DFT results

According to DFT (PBEsol), Ca₄SeO₃ (Pm-3m) has an atomic volume of 17 Å³/atom.
At the r²SCAN+D3(BJ)-ATM level, D022 VAl₃ (uniaxial strain ∥ [110]: +3%) shows an atomic volume of 15 Å³/atom.
According to PBE+D3, cubic ZnS (uniaxial strain ∥ [111]: -0.75%) has an atomic volume of 20 Å³/atom. Experimentally, unstrained ZnS (F-43m) has a volume of 19.09 Å³/atom (diffraction).
According to DFT (PBEsol), ZrMo (Pm-3m) has an atomic volume of 18 Å³/atom.
According to vdW-DF-cx, wurtzite CdS (P63mc) has an atomic volume of 25 Å³/atom. Experimentally, it has a volume of 25.12 Å³/atom (diffraction).
According to DFT (PBEsol), AlB2N3 (Cmc21) has an atomic volume of 7 Å³/atom.
At the DFT (PBEsol) level, LaY₃S₄ (Pm-3m) shows an atomic volume of 21 Å³/atom.
At the WC level, ordered Ga₀.₅Al₀.₅P (P-4m2) (-2% (001) biaxial strain) shows an atomic volume of 20 Å³/atom.